{"compound": "Ta2VO6", "space_group": "P-31m", "method": "PET-OMat-S (machine-learned potential)", "cell volume per atom [A^3/atom]": 12.3, "experimental value": "Ta2VO6 (P42/mnm): volume 11.05 Å³/atom (diffraction)"}
{"compound": "RhPdNi2Ge2", "space_group": "P4mm", "system": "neutral Rh vacancy, 24-atom cell", "method": "DFT (PBEsol)", "electronic density of states near the Fermi level (within about 0.4 eV) [states/eV per atom]": 0.373}
{"compound": "(010) K2Li2ThS4 surface", "space_group": "C2/m", "system": "4.1 Å film", "method": "DFT (PBEsol)", "EA [eV]": 2.04}
{"compound": "(11-20) corundum-type In2S3 surface", "system": "6.6 Å film", "method": "PBEsol+D3(BJ)", "E_vac − E_VBM [eV]": 6.01}
{"compound": "TiWRh3Co3", "space_group": "P-4m2", "system": "neutral Rh-on-Ti antisite, 32-atom cell, from the pure elements", "method": "DFT (r2SCAN)", "defect formation energy [eV]": 3.41}
{"compound": "Au3NbTe4", "space_group": "P-43m", "system": "Bi at the Te position, 1 in 16", "method": "DFT (r2SCAN)", "calculated widest gap in the density of states around E_F [eV]": 1.002, "calculated energy of the lowest unoccupied state relative to the highest occupied state [eV]": 0.000}
{"compound": "HgZn5S5Se", "space_group": "P3m1", "system": "P substituting for S (site 5 of 5), 1 in 20", "method": "hybrid DFT (HSE06)", "remark": "doubtful: it includes the strain energy of another functional's geometry", "energy of substitution [eV]": 2.87}
{"compound": "Ti2Cr2C3", "space_group": "C2/m", "method": "OFR2", "remark": "doubtful: it includes the strain energy of another functional's geometry", "formation enthalpy [eV per atom]": -0.61}